Calculated properties

Formula	Symmetry	System	Functional	Remark	Result	experiment
Cs2PbMnCl6	Fm-3m	-	r2SCAN meta-GGA	-	density 3.97 g/cm³; energy above competing phases 5 meV/atom; cohesive energy 3.39 eV/atom	-
La2TeBr2	R-3m	-	r2SCAN+rVV10	-	formation energy -1.95 eV/atom	-
O5 S1 Si1	C2/c, #15	-	DFT (PBE)	-	net magnetic moment 0.00 μB/atom	-
C2 V1 W1	R3m, #160	-	r2SCAN meta-GGA	the magnetic order is undecided	net magnetic moment 0.03 μB/atom	-
La3Cu2Br2	P-3m1	-	r2SCAN meta-GGA	-	formation energy -0.96 eV/atom	-
GaVMoF6	R3m	-	r2SCAN+U	-	largest atomic moment 2.25 μB; magnetisation 0.00 T; lead of parallel spins over the best other order -50.2 meV per magnetic atom	-
Na6SbOI	F-43m	-	r2SCAN+rVV10	-	volume 24.8 Å³/atom	-
Cs2CdSnPo4	I-42m	-	r2SCAN+rVV10	-	net magnetic moment 0.00 μB/atom	-
Fe1 N3 Y2	Immm, #71	-	r2SCAN meta-GGA	-	density 6.04 g/cm³; energy above competing phases -34 meV/atom; cohesive energy 5.94 eV/atom	-
Al1 Li1 Te2	I4̄2d, #122	-	r2SCAN meta-GGA	-	electronic permittivity by r2SCAN 5.60	-
Bi2 Cs1 F7	R3̄m, #166	-	r2SCAN meta-GGA	-	net magnetic moment 0.00 μB/atom	-
I1 Lu3 O4	Cmcm, #63	-	DD-RSH-CAM with spin-orbit coupling	-	computed band gap 6.16 eV	-
Br1 H1 Th1	R3̄m, #166	-	r2SCAN+rVV10	-	depth of a free layer's highest filled level below the vacuum's 4.16 eV; step in the vacuum level across a free layer 0.00 eV; computed excess of a free layer's band gap over the crystal's 0.00 eV; net moment of a free layer 0 μB per nm²; exfoliation energy 17.3 meV/Å²	-
ScAu4	I4/m	-	DFT (PBE)	-	net magnetic moment 0.00 μB/atom	-
O4 Sr1 Y2	Cmcm, #63	-	DFT (PBE)	-	net magnetic moment 0.00 μB/atom	-
Cu2 O3 Sr1	Cmmm, #65	u: 8.4, double counting: following, kelvin: 600	PBEsol+DMFT at 600 K with U = 8.4 eV	-	magnetic ions' share of the states at the poorer edge of the gap by DMFT, taken as 0 if there is no gap or a wide band sets it 67 %	-
Cs2SrHgF6	Fm-3m	-	r2SCAN meta-GGA	-	formation energy -2.93 eV/atom	-
Ga6 Mn1 Sc2	Fm3̄m, #225	-	r2SCAN meta-GGA	-	volume 17.1 Å³/atom	-
K1 La1 O3 Pd1	C2/m, #12	-	r2SCAN meta-GGA	-	volume 16.1 Å³/atom	volume = 15.97 Å³/atom (294 K, diffraction)
monoclinic Ga₂Se₃	-	-	HSE06 hybrid DFT	-	computed band gap 2.15 eV	band gap = 1.96 eV (β, 300 K, indirect, electroabsorption)
AgYF4	P3	-	r2SCAN meta-GGA	-	formation energy -3.38 eV/atom	-
Mg4 Te5 Yb1	I4̄, #82	-	r2SCAN+rVV10	-	formation energy -1.10 eV/atom	-
Co4 Fe3 Ga1	Im3̄m, #229	transition: Curie	PBE force theorem, Monte Carlo	-	Curie temperature by the force theorem 1385 K	-
Dy1 Li1 O2	Pnma, #62	-	r2SCAN meta-GGA	-	volume 12.4 Å³/atom	Dy1 Li1 O2 (P21/c): volume = 13.18 Å³/atom (diffraction)